First-principles data

Crystal & Symmetry & System & Method & Remark & Result & lab value \\
\hline
rock-salt TlCl & Fm-3m & -2% biaxial strain in the (110) plane & GAM & - & ε(0) 18.4 & unstrained TlCl (Pm-3m): static permittivity 31.9 (dielectric measurement at 2 MHz) \\
AlCu5 & P2/m & - & PBEsol & - & E_f -0.09 eV/atom & - \\
InAl4N2As3 & R3m & - & PBEsol & - & E_f -0.28 eV/atom & - \\
Cl6KLiMn & P312 & - & HISS & - & atomic volume 26.5 Å³/atom & - \\
CrMo2N4Ru & P-3m1 & - & MACE-MPA-0 (machine-learned potential) & - & E_f -0.21 eV/atom & - \\
Ca3Cu2P4Zn2 & P-3m1 & - & BEEF-vdW & - & elastic stiffness coefficient c33 104.3 GPa; elastic stiffness coefficient c44 36.50 GPa; Poisson's ratio from the Hill-averaged bulk and shear moduli 0.217; polycrystalline longitudinal sound velocity 5.709 km/s; v_t (polycrystal) 3.432 km/s; Debye temperature derived from elastic moduli 421.6 K & - \\
ordered LiSn0.5Ge0.5S2 & Cm & - & LDA & - & atomic volume 19.5 Å³/atom & - \\
CuMnPt12Ta2 & I4/mmm & -1% biaxial strain in the (001) plane & PBEsol & - & density of states N(E) averaged over approximately E_F ± 0.4 eV 0.613 states/eV per atom; degree of spin polarisation around E_F 11.91 %; largest local magnetic moment (spin contribution) 3.831 μB; energy relative to the unstrained structure 3.155 meV per atom; average in-plane stress (tensile positive) -3.554 GPa & - \\
Cl2HK & R-3m & - & HSE06 & - & E_f -1.32 eV/atom & - \\
CaIrO3-type GeMgO3 & - & - & optB88-vdW & - & conduction-band effective mass 0.29 m_e & - \\
La3In3Se2S4 & P1 & - & PBEsol & - & hole conductivity effective mass (directional harmonic mean) 0.363 m_e; G_Hill 12.89 GPa; VRH-averaged elastic modulus E 32.70 GPa; Poisson's ratio from the Hill-averaged bulk and shear moduli 0.269; polycrystalline longitudinal sound velocity 2.825 km/s & - \\
CrSi6V2 & C222 & +3% biaxial strain in the (100) plane, other dimensions held & WC & - & density of states N(E) averaged over approximately E_F ± 0.2 eV 0.631 states/eV per atom & - \\
NbO4Rb3 & I-42m & +4.5% biaxial strain in the (100) plane, other dimensions held & vdW-DF-C09 & - & hole conductivity effective mass (directional harmonic mean) 4.243 m_e; energy relative to the unstrained structure 19.09 meV per atom; average in-plane stress (tensile positive) 2.583 GPa & - \\
GeHfO3 & Pm-3m & at 3 GPa & PBEsol & - & conduction-band effective mass 0.27 m_e & - \\
CoCrRhSe4 & Cm & on the lattice of CoTiRhSe4 & PBEsol & - & total magnetic moment per atom 0.40 μB/atom & - \\
GeSe3Sn2Te & P1 & P1 order with 42% unlike pairs & rVV10 & - & calculated energy gap 0.00 eV & - \\
CoMo4Ti & C2/m & - & PBEsol+DMFT & - & maximum long-time d-shell magnetic moment in the paramagnetic phase 0.835 μB; max. d-shell μ_inst 1.764 μB; quasiparticle mass enhancement 1.669 & - \\
Al5RhTa & P4/mmm & on the lattice of ZrRhAl5 & PBEsol & - & K_0 112 GPa & - \\
Mo3S5Te3Zr & P3m1 & - & r2SCAN+D3(BJ) & - & lattice parameter a 3.347 Å; lattice parameter c 26.19 Å; density ρ 6.026 g/cc; average distance from each atom to its closest neighbor 2.535 Å & - \\
AsBiGa4PSb & Pm & - & mBJ & doubtful: the gap is so narrow that the bands may be inverted & hole conductivity effective mass (directional harmonic mean) 0.058 m_e & - \\
Cl6Cs2InLi & Fm-3m & on the lattice of Cs2LiFeCl6 & LDA & doubtful & hole conductivity effective mass (directional harmonic mean) 1.253 m_e & - \\
Ga2MnNi3 & P-3m1 & spins parallel & OFR2 & - & calculated energy gap 0.00 eV & - \\
PdTlY & P-62m & - & r2SCAN & - & E_f -0.74 eV/atom & - \\
BaZn2As2 & P-3m1 & -1% biaxial strain in the (0001) plane & r2SCAN & - & photon energy at which the absorption coefficient reaches 10 μm⁻¹ 1.709 eV; reflectivity at 589 nm 40.22 %; optical constant n at 589 nm 4.020; extinction coefficient at 589 nm 1.303; optical constant n at 193 nm 1.223; extinction coefficient at 193 nm 2.367 & - \\